- orthorhombic CO<sub>2</sub> (Pnma, no. 62), 4 GPa: HSE06+D3 computed lowest direct band-gap energy E<sub>dir</sub> 8.751 eV
- cubic PbSiO<sub>4</sub> (F-43m, no. 216), keeping the SnSiO<sub>4</sub> lattice: GW (G0W0 from HSE06) computed lowest direct band-gap energy E<sub>dir</sub> 5.602 eV
- monoclinic Sr<sub>3</sub>MoO<sub>6</sub> (P2<sub>1</sub>/c, no. 14), 6 GPa: PBEsol computed lowest direct band-gap energy E<sub>dir</sub> 2.618 eV
- PF3 (Ama2), at 8 GPa: GW (G0W0 from r²SCAN) computed lowest direct band-gap energy E<sub>dir</sub> 9.723 eV
- triclinic C<sub>2</sub>H<sub>7</sub>N<sub>3</sub>S<sub>2</sub> (P-1, no. 2): HSE06+D3(BJ) computed lowest direct band-gap energy E<sub>dir</sub> 2.584 eV
- Mg3SSe2 (P3m1): HSE06 computed lowest direct band-gap energy E<sub>dir</sub> 3.657 eV, hole conductivity effective mass (directional harmonic mean) 0.753 m0
- CH4N2S (P4/nmm): HSE06+D3(BJ) computed lowest direct band-gap energy E<sub>dir</sub> 5.305 eV
- CClN (Imm2): HSE06+D3 computed lowest direct band-gap energy E<sub>dir</sub> 7.289 eV, hole conductivity effective mass (directional harmonic mean) 1.656 m0
- Na2LaInSe4 (P2/m), on the lattice of Na2LaBiSe4: PBEsol computed lowest direct band-gap energy E<sub>dir</sub> 0.407 eV
- ZrTeSe4 (C2/m), -1.5% biaxial strain in the (100) plane: GW (G0W0 from r²SCAN) computed lowest direct band-gap energy E<sub>dir</sub> 1.037 eV
- tetragonal Bi<sub>2</sub>O<sub>2</sub>Te (I4/mmm, no. 139): HSE12 (remark: doubtful) computed lowest direct band-gap energy E<sub>dir</sub> 1.950 eV
- LaScO3 (P3m1): HSE06 computed lowest direct band-gap energy E<sub>dir</sub> 5.418 eV; vs measured: LaScO3 (Pnma): band gap = 6.0 eV (onset of optical conductivity)
- cubic MoMnFeAl (F-43m, no. 216): HSE12 (remark: doubtful) computed lowest direct band-gap energy E<sub>dir</sub> 0.251 eV
- hexagonal K<sub>6</sub>AsBi (P-6m2, no. 187): HSE06 computed lowest direct band-gap energy E<sub>dir</sub> 0.545 eV
- tetragonal Rb<sub>2</sub>CuAuCl<sub>2</sub>Br<sub>4</sub> (I4/mmm, no. 139), 1 GPa: HSE06 computed lowest direct band-gap energy E<sub>dir</sub> 1.052 eV
- triclinic Al<sub>5</sub>GaN<sub>5</sub>As (P1, no. 1), biaxial ε<sub>∥</sub> = -1.2%, (001) plane: DD-PBE0 computed lowest direct band-gap energy E<sub>dir</sub> 2.337 eV
- tetragonal InAlSe<sub>2</sub> (I-42d, no. 122): PBEsol computed lowest direct band-gap energy E<sub>dir</sub> 1.506 eV
- CdTiO3 (Pna21): r²SCAN+rVV10 computed lowest direct band-gap energy E<sub>dir</sub> 2.662 eV; vs measured: CdTiO3 (Pnma): band gap = 2.8 eV (powder, diffuse reflectance)
- rhombohedral Mg<sub>2</sub>YAsO<sub>6</sub> (R3, no. 146): DD-r²SCANH computed lowest direct band-gap energy E<sub>dir</sub> 7.304 eV
- monoclinic CuGaOS (P2<sub>1</sub>/c, no. 14): WC computed lowest direct band-gap energy E<sub>dir</sub> 0.275 eV
- Cu2HgSnTe4 (I-42m): PBE0 computed lowest direct band-gap energy E<sub>dir</sub> 0.921 eV
- C6H2Br2N2O (P212121), at 4 GPa: HSE12s computed lowest direct band-gap energy E<sub>dir</sub> 2.489 eV, hole conductivity effective mass (directional harmonic mean) 5.644 m0
- cubic La<sub>3</sub>Cu<sub>3</sub>Sb<sub>4</sub> (I-43d, no. 220): TASK computed lowest direct band-gap energy E<sub>dir</sub> 0.615 eV
- BeO (P42/mnm), +3% biaxial strain in the (100) plane: mBEEF computed lowest direct band-gap energy E<sub>dir</sub> 7.973 eV; vs measured: unstrained BeO (wurtzite, P63mc): band gap = 10.6 eV